Calculated properties

A neutral Te vacancy (next to 3 Ga) in Ga2AlTe3 [C2/m] (36-atom cell, from the pure elements) was studied in rVV10, where its E_f equals 2.18 eV. The neutral point defect Sb_In in Al2AsIn2Sb3 [P-4m2] (32-atom supercell, elemental reference states) was studied in SCAN+rVV10 (remark: doubtful: it includes the strain energy of another functional's geometry), where its E_f equals 1.70 eV. AgS2Y [P-421m] was studied in optB86b-vdW, where its conduction-band effective mass equals 0.42 m₀. Within GGA-PBEsol, Br6Rb2Zr [Fm-3m] is found to have a longitudinal sound velocity v_l (polycrystalline) of 2.289 km s⁻¹, a transverse elastic wave velocity in the polycrystal of 1.269 km s⁻¹ and a Debye temperature Θ_D from the average sound velocity of 130.9 K. The neutral point defect Vac_Al (site 2 of 3) in ordered In0.4Al0.6N [R3m] (40-atom supercell, elemental reference states) was studied in GGA-PBEsol (remark: doubtful: the cell isn't fully relaxed), where its E_f equals 8.98 eV. A freestanding sheet of ordered Hf0.5Ti0.5Se2 [C2/m] (1-layer slab) was studied in HSE06+D3(BJ) (remark: doubtful: it includes the strain energy of another functional's geometry), where its E_f equals -1.23 eV atom⁻¹. Within r2SCAN meta-GGA, Au2CoIn2 [P3m1] (remark: doubtful) is found to have a total spin magnetic moment of the cell of 9.264 Bohr magnetons. MoNCl3 (molybdenum nitride trichloride) [P-1] was studied in rVV10, where its volume per atom equals 24.6 Å^3/atom. Experimentally, it has a volume of 24.49 Å³/atom (diffraction). Within r2SCAN+D3(BJ), Cd4Hg3S6Se [R3m] is found to have a theoretical HOMO-LUMO gap of 0.177 eV. Ag4Au8LaY [P4/mmm] was studied in r2SCAN meta-GGA, where its E_f equals -0.45 eV atom⁻¹. The point defect Ge_As (4-fold site) in AsBa3P [Cmmm] (1 in every 6 substituted) was studied in r2SCAN meta-GGA, where its total spin magnetic moment of the cell equals 1 Bohr magnetons and its maximum site-projected spin moment equals 0.535 Bohr magnetons. Within OFR2, RuSb [Pnma] is found to have a N(E) within ~0.4 eV of E_F of 0.870 states/eV per atom.